Simulation summary

- orthorhombic Pt$_{8}$Nd$_{2}$Si (space group #38): r²SCAN formation energy -1.0 eV atom⁻¹
- orthorhombic Sn$_{2}$Zr (space group #70): r2SCAN+rVV10 formation energy -0.5 eV atom⁻¹
- monoclinic Cu$_{3}$SbTe$_{4}$ (space group #12): r2SCAN+rVV10 formation energy 0.0 eV atom⁻¹
- samarium monoaluminate perovskite: r2SCAN+rVV10 formation energy -3.7 eV atom⁻¹ [lab value: formation enthalpy = -3.7104 eV/atom (perovskite, 298 K)]
- monoclinic MoZnSrF$_{7}$ (space group #14): r²SCAN formation energy -3.1 eV atom⁻¹
- ZnBeO2 (space group Pna21): vdW-DF3-opt2 formation energy -2.2 eV atom⁻¹
- cubic Zn$_{4}$TeSe$_{3}$ (space group #215): r²SCAN formation energy -0.8 eV atom⁻¹
- hexagonal scandium(III) selenite (space group #176): r2SCAN+rVV10 formation energy -2.0 eV atom⁻¹ [lab value: Sc2(SeO3)3 (amorphous): formation enthalpy = -660.91 kcal/mol (298 K, solution calorimetry)]
- BaMg2Ag3 (space group Cmcm): r²SCAN formation energy -0.2 eV atom⁻¹
- monoclinic FeCd$_{2}$SbO$_{6}$ (space group #14): r²SCAN formation energy -1.5 eV atom⁻¹
- cubic Ga$_{4}$Ir$_{4}$Sr$_{3}$ (space group #217): r²SCAN formation energy -0.6 eV atom⁻¹
- Cd6SnO8 (space group Fm-3m): r²SCAN formation energy -1.4 eV atom⁻¹
- tetragonal Ta$_{2}$Ce$_{3}$N$_{6}$ (space group #139): r²SCAN formation energy -1.6 eV atom⁻¹
- trigonal Cd$_{2}$Na$_{7}$ (space group #164): r2SCAN+rVV10 formation energy 0.0 eV atom⁻¹
- monoclinic ZnSiAsP (space group #9): r²SCAN formation energy -0.3 eV atom⁻¹
- orthorhombic TaSr$_{3}$As$_{3}$O (space group #62): r²SCAN formation energy -1.7 eV atom⁻¹
- orthorhombic Fe$_{2}$MnGe$_{3}$ (space group #65): r²SCAN formation energy 0.0 eV atom⁻¹
- CsPO2N2H4 (space group P43212): r²SCAN formation energy -1.2 eV atom⁻¹
- orthorhombic SnRuPr (space group #62): r²SCAN formation energy -0.5 eV atom⁻¹
- triclinic Ti$_{4}$Fe$_{6}$O$_{15}$ (space group #2): r2SCAN+U formation energy -2.4 eV atom⁻¹
- monoclinic Y$_{6}$C$_{2}$N (space group #12): r²SCAN formation energy -0.7 eV atom⁻¹
- tetragonal NbHf$_{2}$Te$_{2}$ (space group #139): optB86b-vdW formation energy -0.6 eV atom⁻¹
- Hf2SnSb3 (space group P-4m2): r2SCAN+rVV10 formation energy -0.4 eV atom⁻¹
- rock-salt gallium mononitride: HSE formation energy -0.1 eV atom⁻¹ [lab value: GaN (P63mc): formation enthalpy = -160 kJ/mol]
- tetragonal AgSmSe$_{2}$ (space group #113): r²SCAN formation energy -1.4 eV atom⁻¹
- tetragonal CrNdSrO$_{4}$ (space group #107): HSE formation energy -2.9 eV atom⁻¹
- rhombohedral praseodymium orthoaluminate: r2SCAN+rVV10 formation energy -3.7 eV atom⁻¹
- Zr2Cu (space group I4/mmm): r²SCAN formation energy -0.1 eV atom⁻¹ [lab value: formation enthalpy = -33 kJ/mol, or -0.114 eV per atom (by calorimetry)]
- cubic Ag$_{3}$GeTe$_{4}$ (space group #221): r2SCAN+rVV10 formation energy 0.0 eV atom⁻¹
- Cs2SiSe4 (space group C2/m): r2SCAN+rVV10 formation energy -1.0 eV atom⁻¹
- Mn2CoSn (space group Imm2): r²SCAN formation energy 0.0 eV atom⁻¹
- orthorhombic SnCu$_{2}$TeS$_{2}$ (space group #44): r²SCAN formation energy -0.3 eV atom⁻¹